Computed values

formula; symmetry; case; method; remark; result; measured
Nb2S2SeTe; Pm; lattice fixed to that of Ti2S2SeTe; PBEsol+DMFT; -; "largest screened d-shell local moment in the paramagnetic phase 0.229 μ_B; instantaneous d-shell moment (maximum over sites) 1.712 μ_B; mass enhancement m*/m 1.123"; -
Ba2SnTe3; C2/c; -; optB86b-vdW; doubtful; directionally averaged hole effective mass (harmonic mean) 1.390 mₑ; -
orthorhombic WSnO4; -; strained +4.5% in shear between [001] and [100]; DFT-r2SCAN; -; CBM effective mass 1.03 mₑ; -
HfSn2PtS8; P3m1; (0001) biaxial strain, ε = +2.4%; GW (G0W0@HSE06); -; "strong-absorption onset (α = 10 μm⁻¹) 2.618 eV; optical reflectivity at a wavelength of 589 nm 28.37 %; refractive index at a wavelength of 589 nm 3.280; imaginary part of the refractive index at 589 nm 0.005; refractive index at a wavelength of 193 nm 2.797; imaginary part of the refractive index at 193 nm 1.837"; -
Hg2C; Fm-3m; -; DFT-r2SCAN; -; calculated VBM–CBM gap 0.00 eV; -
Cs2PbO2; P-1; -; DFT-PBEsol; -; calculated minimum vertical band gap 1.802 eV; -
TiMo3S6Te2; P3m1; -; rev-vdW-DF2; -; density of states N(E) averaged over approximately E_F ± 0.4 eV 0.249 states/eV per atom; -
Sr2RuMnO6; P4/mcc; -; DFT-r2SCAN; doubtful; net magnetization 0.55 μ_B/atom; -
LiAlSiGeO6; P2; (010) biaxial strain, ε = -0.5%; DFT-r2SCAN; -; "directionally averaged hole effective mass (harmonic mean) 2.455 mₑ; energy difference ΔE with respect to the unstrained lattice 0.331 meV per atom; average in-plane stress (tensile positive) -0.607 GPa"; -
TiRu4Al3; P4/mmm; -; DFT-PBEsol; doubtful: it relaxed to a cell whose proportions differ from the given one's by over 8%; average volume per atom 13.5 Å³/atom; -
Hf3FeCo2; P-3m1; strained +4.5% in shear between [11-20] and [1-100]; DFT-PBEsol; -; net magnetization 0.29 μ_B/atom; -
Mo2NbTe6; C2/m; -; rev-vdW-DF2; -; heat of formation -0.23 eV/atom; -
Pd3Cu2In2; R-3m; (0001) biaxial strain, ε = -1%; DFT-HSE06; -; average volume per atom 15.8 Å³/atom; -
Ta4Au; Fmmm; -; MACE-MPA-0 (machine-learned potential); without LO-TO splitting; ω_max(Γ) 137 cm⁻¹; -
monoclinic ZrO2; P2_1/c; strained +6.75% in shear between [100] and [010]; PET-OMat-S (machine-learned potential); -; "energy difference ΔE with respect to the unstrained lattice 19.19 meV per atom; shearing stress (τ) 7.382 GPa"; -
Sc2InN; R-3m; +2% uniaxial strain along [0001]; SevenNet-0 (machine-learned potential); -; average volume per atom 17.5 Å³/atom; -
CSi7; P-4m2; -3% uniaxial deformation along [110]; DFT-r2SCAN; -; "density of states N(E) averaged over approximately E_F ± 0.2 eV 0.030 states/eV per atom; energy difference ΔE with respect to the unstrained lattice 7.615 meV per atom; σ (uniaxial, tension positive) -4.553 GPa"; -
Zn2WO4; C2/c; -; N12; doubtful: it includes the strain energy of another functional's geometry; heat of formation -1.55 eV/atom; -
InVO4; Cmcm; +3% biaxial strain in the (001) plane; DFT-PBEsol; -; calculated minimum vertical band gap 3.078 eV; -
A15 Nb3Ge; -; -1.5% equibiaxial strain in (111), other strain components zero; MS2; -; calculated VBM–CBM gap 0.00 eV; unstrained Nb3Ge (Pm-3n): band gap 0 eV (a metal, no gap)
Ca2Si3O8; C2/m; (001) biaxial strain, ε = -1%; DFT-r2SCAN; -; "strong-absorption onset (α = 10 μm⁻¹) 6.875 eV; optical reflectivity at a wavelength of 589 nm 7.695 %; refractive index at a wavelength of 589 nm 1.768; imaginary part of the refractive index at 589 nm 0.000; refractive index at a wavelength of 193 nm 2.049; imaginary part of the refractive index at 193 nm 0.086"; -
AgAl2Se4; P-42m; -; DFT (LDA); -; average volume per atom 23.8 Å³/atom; -
alpha-O; C2/m; started as C2/c; DD-RSH-CAM; -; net magnetization 1.00 μ_B/atom; -
Ba2PbTiO6; Fm-3m; (001) biaxial strain, ε = +2%; GLLB-SC; doubtful; CBM effective mass 0.42 mₑ; -
Mg3ZnV2O8; R-3m; -; DFT-r2SCAN; -; "unit-cell edge length a 5.918 Å; c-axis lattice parameter 14.35 Å; density ρ 4.214 g/cc; nearest-neighbor distance averaged over all atoms 1.890 Å; min. Zn–1NN distance 2.094 Å; maximum distance from Zn to its first-shell neighbors 2.094 Å"; -
SrRhAg2F8; I-4m2; at 8 gigapascals; DFT-r2SCAN; -; average volume per atom 12.6 Å³/atom; -
MgPdGa; P2_1/c; -; DFT-r2SCAN; -; average volume per atom 17.2 Å³/atom; -
Hf3Al; Pm-3n; lattice fixed to that of Nb3Al; PET-OMat-S (machine-learned potential); -; "modulus of rigidity (Hill average) 80.31 GPa; VRH Young's modulus 210.7 GPa; elastic modulus C11 368.7 GPa; elastic modulus C12 95.96 GPa; elastic modulus C44 55.51 GPa; Poisson's ratio ν_H in the Hill approximation 0.312"; -
CrSn; P2_12_12_1; -; DFT-r2SCAN; -; "density of states N(E) averaged over approximately E_F ± 0.2 eV 0.488 states/eV per atom; max. atomic spin moment m_s 3.685 μ_B"; -
Zr6CuP2; P-62m; -; DFT-PBEsol; -; lowest q = 0 optical phonon frequency ν_opt (minus sign if imaginary) 117.0 cm⁻¹; -
V2Co3Ni; C2; -; SOGGA11; -; net magnetization 0.28 μ_B/atom; -
La4PtZn2Pd; Pmm2; lattice fixed to that of La4PtNi2Pd; DFT-r2SCAN; -; density of states N(E) averaged over approximately E_F ± 0.2 eV 0.916 states/eV per atom; -